DFT results

Q: What does PET-OMAD-S (machine-learned potential) give for intermetallic WMo2Ta (space group P4/mmm) (remark: without LO-TO splitting)?
A: The maximum zone-center phonon frequency (no LO-TO splitting) is 255 cm^-1.

Q: What does PET-OMAD-S (machine-learned potential) give for sodium lanthanum ruthenium hydride (NaLaRuH6) (space group F-43m)?
A: The cell volume per atom is 10.6 Å^3/atom.

Q: What does r2SCAN give for intermetallic Ti3Mg5 (space group Pmmm) (on the lattice of Ti3In5)?
A: The average nearest-neighbor distance ⟨dNN⟩ is 2.978 angstrom and the mean bond length between the Mg site and its 12 nearest neighbours is 3.052 angstrom.

Task: estimate the PBEsol result for intermetallic Mg2PtAl (space group P6_3/mmc).
Answer: E_f -0.69 eV/atom

Task: estimate the SG4 result for CaYAgS3 (space group C2/m).
Answer: theoretical lowest direct band-gap energy E_dir 0.547 eV

Q: What does HSE06 give for KMgCuS2 (space group P2/c) (at 3 GPa) (remark: without LO-TO splitting)?
A: The maximum zone-center phonon frequency (no LO-TO splitting) is 423 cm^-1.

Task: estimate the evGW0@r2SCAN result for 4H-tin(IV) sulfide (+1.8% shear strain between [0001] and [1-100]).
Answer: theoretical E_gap 2.63 eV
When unstrained SnS2 (4-layer polytype, P63mc) is measured, the band gap is 2.22 eV (optical absorption).

Q: What does r2SCAN+SOC give for caesium cadmium chloride (space group P6_3/mmc)?
A: The E_f is -1.79 eV/atom.
When CsCdCl3 (6-layer polytype, P63/mmc) is measured, the formation enthalpy is -873 kJ/mol, or -1.81 eV/atom (powder, 298.1 K, solution calorimetry).

Task: estimate the PET-OMAD-S (machine-learned potential) result for Sn6Se5Te (space group C2/m).
Answer: cell volume per atom 27.1 Å^3/atom

Task: estimate the PET-MAD-S 1.6 (machine-learned potential) result for orthorhombic CsPbBr3 (space group Pnma) (+1.6% uniaxial strain along [010]).
Answer: strain-induced change in total energy 0.581 meV atom⁻¹ and uniaxial tensile stress (negative in compression) 0.304 GPa

Task: estimate the LDA result for intermetallic V3Ir (space group Fm-3m).
Answer: density of states within about 0.2 eV of the Fermi energy 0.733 states/eV per atom and ⟨vF⟩ 2.861 10⁵ m/s

Q: What does PET-MAD-S 1.6 (machine-learned potential) give for cadmium mercury selenide (Cd7HgSe8) (space group P3m1)?
A: The isotropic shear modulus μ (Hill approximation) is 15.83 GPa, the Young's modulus (Voigt–Reuss–Hill average) is 42.79 GPa, the C11 is 71.09 GPa, the C12 is 38.26 GPa, the C13 is 34.49 GPa and the C33 is 75.99 GPa.